Calculated properties

zinc blende aluminium phosphide(110) slab (F4̄3m, No. 216), 3.9 Å thin film by r²SCAN → ionization potential 6.29 eV
HfS₇SeSn₃ (P3m1, No. 156), Se(S)⁰ (site 4 of 7), cell size N_atoms = 36 by PBE+D3(BJ) → mean outward shift of the defect site's first shell of neighbours 0.037 Å, largest shift of a host atom 0.041 Å
titanium mononitride (TiN) (I4/mmm, No. 139), C(N), -0.75% equibiaxial strain parallel to (001), C doping level 12.5% by GGA-PBEsol → lattice constant a 2.951 Å, lattice constant c 4.233 Å, mean distance from the doped site to its 6 nearest neighbours 2.083 Å, change in volume per atom 0.324 %
3R-molybdenum disulphide (R3m, No. 160), sheet, number of layers: 1 by GGA-PBEsol → electron affinity 4.32 eV [measured: MoS2 (P63/mmc): electron affinity = 4 eV]
LiNaNbO₆Ta (R3, No. 146) by MACE-MPA-0+D3(BJ) (machine-learned potential) → shear modulus (Hill average) 66.50 GPa, Young's modulus (Hill average) 167.4 GPa, elastic constant C11 210.0 GPa, elastic constant C12 62.62 GPa, elastic constant C13 71.90 GPa, elastic constant C33 208.0 GPa
Sb4S3Te3 (Cm) by MACE-MPA-0+D3(BJ) (machine-learned potential) (remark: without LO-TO splitting) → highest zone-center phonon 234 cm-1
Hf₃S₂Se₆Zr, sheet by r²SCAN (remark: doubtful) → electron effective mass 0.37 m_e
GaInP₂ (P3m1, No. 156) by HSE → calculated widest gap near the Fermi level 1.576 eV, calculated gap between filled and empty levels 1.576 eV [measured: GaInP2 (phase not stated): band gap = 1.86 eV (lattice-matched to GaAs; varies with ordering)]
AlInB3N5 (Cm) by GGA-PBEsol → volume 8.2 Å³/atom
FeMnTe₂(101̄0) slab (P3̄m1, No. 164), 10.6 Å thin film by GGA-PBEsol → work function 4.64 eV
Al₇As₃P₄ (R3m, No. 160), V(As)⁰ (site 3 of 3), pure-element reservoirs, 42-atom supercell by GGA-PBE → formation energy 3.75 eV
rutile-type silicon dioxide by r²SCAN → volume 7.8 Å³/atom [measured: volume = 7.75 Å³/atom (diffraction)]
Al₂As₃GaIn₃P₃(010) slab (Cm, No. 8), 18.4 Å thin film by r²SCAN → ionization potential 5.44 eV
sinoite (disilicon dinitride oxide) by PBE0@PBE → calculated band gap 7.14 eV
Bi₂GeTe₄ (R3m, No. 160), sheet, 2 ML by LDA → cleavage energy 0.37 J/m2
AlAs₂Sc(112̄0) slab (R3̄m, No. 166), 5.7 Å thin film by PET-OMAD-S (machine-learned potential) → surface energy 1.19 J/m2
CdMgO₄Zn₂(010) slab (Cm, No. 8), 6.6 Å thin film by MACE-MPA-0 (machine-learned potential) → surface energy 0.85 J/m2
Y2Tl5In (I4/mmm), neutral Tl vacancy (next to 2 In, 6 Tl and 4 Y), 32-atom cell by r²SCAN → density of states within about 0.4 eV of the Fermi level 0.477 states/eV per atom
orthorhombic PtSi (Pnma), (010) surface, 9.1 Å film by GGA-PBEsol (remark: doubtful: it includes the strain energy of another functional's geometry) → surface energy 1.66 J/m2
tungsten phosphide (WP), (100) film, thickness of about 8 Å, with substitution of the outermost P by Bi by GGA-PBEsol → calculated band gap 0.00 eV
BiI₂SbSe₂ (P2₁/m, No. 11) by PBE+D3(BJ) → volume 31.4 Å³/atom
MoNbSi₆Ti (P2, No. 3), Nb(Ti)⁰, cell size N_atoms = 36 by GGA-PBEsol → density of states within about 0.4 eV of the Fermi level 0.335 states/eV per atom
Al₄OsRu(110) slab (C2/m, No. 12), 11.8 Å thin film by LDA → work function 4.52 eV
GeO₄Si(001) slab (P4̄2₁m, No. 113), 16.7 Å thin film by PET-OMat-S (machine-learned potential) → surface energy 2.31 J/m2
indium(III) phosphide (InP), (110) film, ~8 Å thick by GGA-PBEsol → lattice constant a 4.150 Å, lattice constant b 5.870 Å, mean distance to the nearest neighbour 2.521 Å, height between the outermost atoms 6.735 Å
Al₃GaIn₄P₈ (P3m1, No. 156) by GGA-PBEsol → hole mass (harmonic mean over directions) 0.291 m_e, energy of mixing from InGaP2 and InAlP2 in the P3m1 structure 0.149 meV/atom
LiBaGaP2 (I-4m2) by r²SCAN (remark: doubtful: it includes the strain energy of another functional's geometry) → formation energy -0.94 eV/atom
tin(II) fluoride (SnF₂) (P4₁2₁2, No. 92), (001) face, 10.6 Å thin film by GGA-PBE → ionization potential 5.62 eV
Mo₄S₃Te₅ (Pm, No. 6), sheet, 2 ML by PBE+D3(BJ) → cleavage energy 0.70 J/m2
MoSi₈W₃ (Cmmm, No. 65), As(Si) (next to 1 Mo, 5 Si and 4 W), 1 of 24 replaced by PET-OMat-S (machine-learned potential) → substitution energy 1.14 eV
L10 MnGa (P4/mmm), (110) surface, 3.8 Å film by GGA-PBEsol → magnetic moment 1.61 μB/atom
BiInSe3 (R3m) by PBE+D3(BJ) → hole mass (harmonic mean over directions) 0.396 m_e